* BaMn2As2 (I4/mmm): PBE formation energy per atom -0.66 eV/atom
* Ba<sub>2</sub>YInSe<sub>5</sub> (Cmc2<sub>1</sub>): optB86b-vdW formation energy per atom -1.71 eV/atom
* tetragonal TlInTe<sub>2</sub> (I4/mcm): RPBE formation energy per atom -0.39 eV/atom
* cubic perovskite SrGeO<sub>3</sub>: r2SCAN0 formation energy per atom -2.47 eV/atom
* cotunnite-type PbBr<sub>2</sub> (Pnma): vdW-DF3-opt2 formation energy per atom -0.93 eV/atom [lab value: formation enthalpy -278.7 kJ/mol (standard enthalpy quoted from a thermochemical table)]
* rhombohedral BiI3 (R-3): RPBE (remark: it relaxed far from the starting structure) formation energy per atom -0.51 eV/atom [lab value: formation enthalpy -150.7 kJ/mol (298 K)]
* perovskite TbScO<sub>3</sub>: vdW-DF2 formation energy per atom -3.89 eV/atom
* cristobalite-like BPO<sub>4</sub>: BEEF-vdW formation energy per atom -2.25 eV/atom
* cubic NiSe<sub>2</sub>: r2SCAN+D4 formation energy per atom -0.35 eV/atom [lab value: formation enthalpy -108.9 kJ/mol (298 K, quoted from Gmelin's Handbook of Inorganic Chemistry)]
* Nb<sub>4</sub>AlC<sub>3</sub> MAX phase: r2SCAN+D4 formation energy per atom -0.67 eV/atom
* orthorhombic SrH<sub>2</sub>: r2SCAN formation energy per atom -0.66 eV/atom [lab value: formation enthalpy -176.6 kJ/mol (combustion or solution calorimetry)]
* hexagonal Pd<sub>2</sub>Si: PET-MAD (a learned potential that was trained on r2SCAN), at its own relaxed structure and not DFT's formation energy per atom -0.69 eV/atom [lab value: formation enthalpy -240.2 kJ/mol, or -0.8297 eV/atom]